According to PBE, Lu2Pt2Sn [P42/mnm] has a theoretical VBM–CBM gap of 0.00 eV.
At the PBEsol level, O6 Ti1 W2 [P4_2/mnm] shows a theoretical VBM–CBM gap of 0.00 eV.
At the r²SCAN+rVV10 level, O4 Po1 Pt1 [P2_1/c] shows a theoretical VBM–CBM gap of 0.96 eV.
At the r2SCAN level, LiAc2TaO6 [P21/c] shows a theoretical VBM–CBM gap of 4.64 eV.
At the HSE06 level, F4 Pb1 Pd1 [I4/mcm] shows a theoretical VBM–CBM gap of 3.18 eV.
At the HSE06 level, LiSiB [P63mc] shows a theoretical VBM–CBM gap of 1.30 eV.
According to DD-RSH-CAM with spin-orbit coupling, Lu4 O5 S1 [C2/c] has a theoretical VBM–CBM gap of 6.14 eV.
At the HSE06 level, β-Ge3N4 shows a theoretical VBM–CBM gap of 3.74 eV.
At the HSE06 level, Bi1 Br1 Cd1 O2 [Cmcm] shows a theoretical VBM–CBM gap of 2.92 eV. In experiments on Bi1 Br1 Cd1 O2 (alloy, I4/mmm), the band gap is 2.76 eV (nanostructure, diffuse reflectance).
At the HSE06 level, Ca1 Rb1 Sb1 [P6_3/mmc] shows a theoretical VBM–CBM gap of 0.90 eV.
According to HSE06, Rb2MgHgF6 [R-3m] has a theoretical VBM–CBM gap of 5.09 eV.
At the HSE06 level, Ag1 F1 Hg2 O2 [C2/m] shows a theoretical VBM–CBM gap of 1.36 eV.
According to GW (G₀W₀@r²SCAN), Bi4 Pt3 Th3 [I-43d] (start: r²SCAN) has a theoretical VBM–CBM gap of 1.02 eV.
According to HSE06, HfAsPS2 [R3m] has a theoretical VBM–CBM gap of 0.35 eV.
At the HSE06 level, Au1 Li1 S2 Zn1 [Pccm] shows a theoretical VBM–CBM gap of 2.75 eV.
According to HSE06, Cl1 Li1 O4 [F-43m] has a theoretical VBM–CBM gap of 7.82 eV.
According to r2SCAN, Cu1 Sn1 Zr1 [Pnma] has a theoretical VBM–CBM gap of 0.00 eV.
According to HSE06, Bi2Ge2O7 [P-1] has a theoretical VBM–CBM gap of 4.00 eV.
According to optB86b-vdW, Cd(NH2)I [Pmm2] has a theoretical VBM–CBM gap of 1.48 eV.
According to r²SCAN+U, F6 Mo1 Na1 Ni1 [P-31c] has a theoretical VBM–CBM gap of 3.89 eV.
At the r²SCAN+rVV10 level, Ac2 Cu1 O6 Sn1 [P2_1/c] shows a theoretical VBM–CBM gap of 0.80 eV.
At the HSE06 level, Na1 O2 Tm1 [C2/c] (remark: 4f levels left out) shows a theoretical VBM–CBM gap of 6.09 eV.
At the HSE06 level, NaPtBi [P213] shows a theoretical VBM–CBM gap of 0.00 eV.
At the r²SCANh level, Tl2AgCuF6 [Fm-3m] shows a theoretical VBM–CBM gap of 1.56 eV.